Calculated properties

Sr3ScTi2O9 (P-3m1)
functional: r2SCAN meta-GGA
DOS within ~0.4 eV of EF: 0.417 states/eV per atom

Nb2RhS6, neutral vacant Rh site (Va(Rh)) in a sheet, simulation box of 45 atoms
functional: HSE06 hybrid DFT
DOS within ~0.4 eV of EF: 0.246 states/eV per atom

ordered Hf1.5Zr0.5N (P-3m1), neutral Zr self-interstitial (Zr(i)), relative to the pure elements, supercell of 36 atoms
functional: DFT (PBEsol)
E_form: 6.1 eV

Sn4AsSeS2 (P2/m), I incorporated on the S sublattice (I(S)) (site 1 of 2), site fraction 1/8
functional: r²SCAN+SOC
DOS within ~0.4 eV of EF: 0.291 states/eV per atom

NpIn3 (Pm-3m), Zr incorporated on the Np sublattice (Zr(Np)), site fraction 1/8
functional: SevenNet-l3i5 (machine-learned potential)
substitution energy: -0.8 eV

monoclinic Y2O3 (C2/m), (001) surface, 5.6 Å film
functional: DFT (PBEsol)
calculated direct gap Eg,dir: 1.423 eV
experiment: bulk Y2O3 (Ia-3): optical gap = 5.61 eV (polycrystal, Tauc analysis of the UV absorption edge)

Ir2Co5Ni3 (Cm), neutral vacant Ni site (Va(Ni)) (site 2 of 3), relative to the pure elements, supercell of 30 atoms
functional: SevenNet-0 (machine-learned potential)
E_form: 1.3 eV

Ag3Cu (P-6m2)
functional: DFT (PBEsol)
remark: without LO-TO splitting
highest Γ-point phonon frequency: 203 cm^-1

In6P2AsSb3 (Pmm2), neutral vacant Sb site (Va(Sb)) (site 3 of 3), simulation box of 24 atoms
functional: r2SCAN meta-GGA
average displacement of first-nearest-neighbor atoms away from the defect site: -0.226 Å
maximum host-atom displacement: 1.205 Å

(001)-oriented RbAgS3 surface (C2/c), 3.5 Å thick film
functional: DFT-LDA
calculated E_gap: 2.2 eV

(100)-oriented AuZn5 surface (P2_1/m), 7.7 Å thick film
functional: optB88-vdW
remark: doubtful: it includes the strain energy of another functional's geometry
surface energy σ: 1.5 J m⁻²

HfSe3 (P2_1/m), freestanding sheet, 3-layer stack
functional: DFT-LDA
ionization potential (IP): 5.4 eV

SrCu2As2 (P4/nmm)
functional: HSE06 hybrid DFT
calculated E_gap: 0.0 eV
experiment: SrCu2As2 (I4/mmm): band gap = 0 eV (metallic, no gap)

Mg3Pd, (11-20) film, about 12 Å thick
functional: HSE06 hybrid DFT
calculated E_gap: 0.0 eV

MgSc3Ni8 (Cm), Co incorporated on the Ni sublattice (Co(Ni)) (site 1 of 4), site fraction 1/24
functional: r2SCAN meta-GGA
substitution energy: 0.5 eV

BeHg2Te3 (Cmc21), (100) surface, 19.6 Å film
functional: DFT (PBEsol)
EA: 4.0 eV